{"compound": "O5 Sc4", "space_group": "I4/m", "method": "r²SCAN", "magnetic moment [μB per atom]": 0.00}
{"compound": "C2 N6 Si5 Zn3 (110)", "space_group": "I-43m", "method": "r²SCAN", "surface formation energy [J m⁻²]": 2.33}
{"compound": "Ge4 Hf1 Ta2 Y2", "space_group": "P21/c", "method": "r²SCAN", "shear modulus [GPa]": 87, "modulus of elasticity [GPa]": 214}
{"compound": "B1 C5 Cs5", "space_group": "C2221", "method": "r2SCAN+rVV10", "remark": "the magnetic order is undecided", "largest atomic magnetic moment [Bohr magnetons]": 0.05, "saturation magnetization [T]": 0.01, "magnitude of the spin polarization at the Fermi level [%]": 16}
{"compound": "B4 Cr2 V1", "space_group": "Immm", "system": "spin-unpolarized", "method": "r²SCAN", "shear modulus [GPa]": 244, "modulus of elasticity [GPa]": 580}
{"compound": "Ba1 Fe1 O3", "space_group": "I4/mmm", "method": "HSE06", "remark": "the magnetic order is undecided", "largest atomic magnetic moment [Bohr magnetons]": 3.29, "saturation magnetization [T]": 0.76, "energy gain of the FM state over the most stable alternative spin configuration [meV per magnetic atom]": 1, "experimental value": "Ba1 Fe1 O3 (cubic perovskite, Pm-3m): saturation moment per atom 0.7 μB (powder, in a saturating field, magnetisation)"}
{"compound": "hexagonal Laves phase CaMg2", "method": "r²SCAN", "ρ [g/cm^3]": 1.74, "E_compound − E_competing phases [meV atom⁻¹]": -54, "cohesion energy [eV atom⁻¹]": 1.97, "density of states at the Fermi level [per eV per atom]": 0.57}
{"compound": "CsZr2N3", "space_group": "I4/mmm", "method": "r²SCAN", "shear modulus [GPa]": 67, "modulus of elasticity [GPa]": 175}